DFT results

* monoclinic Ru<sub>2</sub>SnSeS<sub>2</sub> (Pc, no. 7), +2% (010) biaxial strain, out-of-plane dimension fixed: PBE strain energy 11.04 meV per atom, mean in-plane stress (negative in compression) 4.783 GPa
* hexagonal TaNbC<sub>2</sub> (P-6, no. 174), (0001) in-plane biaxial strain of -2.4%: PBE (remark: doubtful: the cell may not be fully relaxed) D(E) averaged from about 0.4 eV below to about 0.4 eV above E<sub>F</sub> 0.478 states/eV per atom
* tetragonal La<sub>2</sub>RuAlO<sub>6</sub> (P4/mmm, no. 123): r2SCAN (remark: doubtful) maximum spin magnetic moment on a single atom 0.683 μ_B
* trigonal CaMg<sub>2</sub>Bi<sub>2</sub> (P-3m1, no. 164), -0.5% [1-100] uniaxial strain: PET-OMat-S (machine-learned potential) strain energy 0.132 meV per atom, uniaxial normal stress (compression negative) -0.268 GPa
* HfTiSi2 (Pmc21), -1.2% uniaxial strain along [100]: PBEsol cell volume per atom 16 Å3/atom
* orthorhombic GeTiO<sub>3</sub> (Amm2, no. 38): PBE unit-cell edge length a 3.770 Å, b lattice parameter 5.587 Å, unit-cell edge length c 6.001 Å, density ρ 4.428 g/cm^3, average distance from each atom to its closest neighbor 1.862 Å, minimum first-shell distance around Ge 1.937 Å
* cubic CsKSiF<sub>6</sub> (F-43m, no. 216), uniaxial strain ∥ [110]: +1.5%, transverse dimensions constant: PET-OMAD-S (machine-learned potential) strain energy 0.291 meV per atom, uniaxial normal stress (compression negative) 0.347 GPa
* hexagonal Pb<sub>2</sub>Bi (P6<sub>3</sub>/mmc, no. 194): r2SCAN (remark: doubtful) D(E) averaged from about 0.2 eV below to about 0.2 eV above E<sub>F</sub> 0.489 states/eV per atom
* trigonal W<sub>2</sub>Mo<sub>2</sub>S<sub>3</sub>Se<sub>5</sub> (P3m1, no. 156), (0001) in-plane biaxial strain of -0.75%: GFN1-xTB (tight binding) (remark: doubtful) hole effective mass (harmonic mean over directions) 0.872 m₀
* In2Al2PBi3 (Pmm2): rSCAN (remark: doubtful: it includes the strain energy of another functional's geometry) E<sub>f</sub> -0.1 eV atom⁻¹
* monoclinic Ag<sub>2</sub>In<sub>2</sub>SeTe<sub>3</sub> (Pm, no. 6), Pm site ordering, fraction of unlike pairs = 58%: PBEsol density ρ 5.963 g/cm^3, average distance from each atom to its closest neighbor 2.674 Å, unit-cell edge length a 7.694 Å, b lattice parameter 8.989 Å, unit-cell edge length c 7.741 Å, angle β between the conventional lattice vectors a and c 109.3 deg
* orthorhombic RbTbVO<sub>4</sub> (Pbcm, no. 57): PBE+U unit-cell edge length a 12.99 Å, b lattice parameter 5.623 Å, unit-cell edge length c 5.545 Å
* rhombohedral Al<sub>2</sub>PAs (R3m, no. 160): PBEsol single-crystal elastic constant C13 42.18 GPa, single-crystal elastic constant C33 153.4 GPa, single-crystal elastic constant C44 37.41 GPa, Poisson's ratio (Voigt–Reuss–Hill average) 0.273, H<sub>V</sub> (empirical estimate) 6.415 GPa, polycrystalline P-wave velocity 6.659 km/s
* Hg4SSe3 (Pm): PET-MAD-S 1.6+D3(BJ) (machine-learned potential) E<sub>f</sub> -0.2 eV atom⁻¹
* trigonal SnSiC<sub>2</sub> (P3m1, no. 156), P3m1 site ordering, fraction of unlike pairs = 12%: PBE relative energy E<sub>rel</sub> (reference: P63mc ordering) 22.96 meV per atom
* CdCl2-type NiCl<sub>2</sub>, P = 3 GPa: rev-vdW-DF2 net magnetization 0.7 μB/atom
* HfZrTiSe6, sheet: LDA E<sub>vac</sub> − E<sub>CBM</sub> 5.5 eV
* WSeS, two-dimensional crystal, uniaxial Δa/a<sub>0</sub> = +2.25% at fixed transverse dimensions, with a the shortest lattice vector: PBE conduction-band effective mass 0.31 m₀
* trigonal Cd<sub>2</sub>Mg<sub>6</sub>S<sub>5</sub>Se<sub>3</sub> (P3m1, no. 156), (0001) in-plane biaxial strain of +1.5%: PBEsol hole effective mass (harmonic mean over directions) 0.439 m₀, strain energy 2.904 meV per atom, mean in-plane stress (negative in compression) 1.327 GPa
* tetragonal BaIrAgIn<sub>2</sub> (I4mm, no. 107): SevenNet-0 (machine-learned potential) (remark: doubtful: it relaxed to a cell whose proportions differ from the given one's by over 8%) E<sub>f</sub> -0.3 eV atom⁻¹
* hexagonal Ta<sub>5</sub>N<sub>6</sub> (P6<sub>3</sub>/mcm, no. 193), +1% [11-20] uniaxial strain: PBE average transverse strain -0.248 %
* monoclinic TiSiSe<sub>4</sub> (P2, no. 3): PBE hole effective mass (harmonic mean over directions) 0.797 m₀
* AlH3 (R-3c), -2.25% biaxial strain in the (10-10) plane: PBE cell volume per atom 8 Å3/atom; vs observed: unstrained AlH3 (Pnnm): volume 9.52 Å³/atom (293 K, diffraction)
* monoclinic SnSiO<sub>4</sub> (C2, no. 5), P = 4 GPa: optB88-vdW conduction-band effective mass 0.53 m₀